DFT results

YCo₃As₃ (space group Ama2)
functional: PBE
lattice constant a: 16.89 Å
lattice constant b: 6.754 Å
lattice constant c: 4.139 Å

Li₂Sb (space group P4/nmm)
functional: PET-OMat-S (machine-learned potential)
volume: 20.1 Å³/atom
observed: Li2Sb (P-62c): volume 19.83 Å³/atom (diffraction)

Mg₃NiO₄ (space group Pm3̄m)
functional: PBEsol
remark: not the ground state
density: 4.474 g/cm³
mean distance to the nearest neighbour: 2.086 Å
lattice constant a: 4.172 Å
mean distance from the Ni site to its 6 nearest neighbours: 2.086 Å

SiSn (space group I-4m2)
functional: LDA
volume: 20.6 Å³/atom